| compound | symmetry | case | theory | remark | result | experimental value |
|---|---|---|---|---|---|---|
| WVS3Se | P3m1 | - | optB88-vdW | - | DOS within ~0.2 eV of EF 0.262 states/eV per atom; electron spin polarization in an energy window around EF -31.36 %; maximum atom-resolved spin moment 0.751 μB | - |
| CdI2 | - | nanosheet | GGA-PBE | - | IP 6.2 eV | - |
| Sr2SeSO2 | Cc | - | vdW-DF-C09 | - | mh* (harmonic average over directions) 1.370 m₀ | - |
| InCuCs2Cl6 | P-3m1 | - | PBE0 | - | theoretical electronic band gap 3.7 eV | - |
| LaCeH6 | R-3m | - | LDA | - | magnetic moment per atom 0.1 Bohr magnetons per atom | - |
| CuAgCo | P3m1 | - | MACE-MPA-0 (machine-learned potential) | not the ground state | lowest zone-center optical phonon frequency (negative if imaginary) 68.23 cm-1 | - |
| NbAgS3 | R3c | - | r²SCAN | - | volume 21 A^3/atom | - |
| MgTe | P63mc | at p = 3 GPa | PET-OMat-S (machine-learned potential) | - | volume 32 A^3/atom | - |
| ThK2F6 | P-62m | - | r²SCAN | - | lowest zone-center optical phonon frequency (negative if imaginary) 68.11 cm-1; average electronic part of the relative permittivity 2.259; directionally averaged long-wavelength refractive index 1.503; Δn (ne − no) 0.036 | ThK2F6 (phase not stated): refractive index = 1.463 (at 589 nm, least principal value) |
| hexagonal-diamond Ge | P63/mmc | uniaxially strained by -1.5% along [11-20] | GFN1-xTB (tight binding) | - | volume 24 A^3/atom | unstrained Ge (Fd-3m): volume = 22.64 Å³/atom (298 K, diffraction) |
| ordered PbZr0.5Ti0.5O3 | P4/mmm | at p = 7.5 GPa | HSE | - | theoretical electronic band gap 3.3 eV | - |
| NiTi2 | Fd-3m | at p = 6 GPa | WC | doubtful: the average over energy may be far from the value at the Fermi level itself, and can even change the other way | DOS within ~0.4 eV of EF 1.431 states/eV per atom | - |
| 1T-CrSe2 | - | ε_biax = +1.5% in the (0001) plane | r²SCAN | - | magnetic moment per atom 0.8 Bohr magnetons per atom | - |
| β-Si3N4 | - | initial structure: P63 | MS2 | - | volume 10 A^3/atom | volume = 10.39 Å³/atom (150 K, diffraction) |
| BiFeSrBaO6 | F-43m | ε_biax = +1.2% in the (001) plane | MACE-MPA-0 (machine-learned potential) | not the ground state | E(ε) − E(0) 2.724 meV/atom; average in-plane normal stress (+ tensile, − compressive) 2.504 GPa | - |
| ordered Hf0.25Zr0.75Se2 | R-3m | - | MACE-MPA-0 (machine-learned potential) | - | heat of formation -1.1 eV atom⁻¹ | - |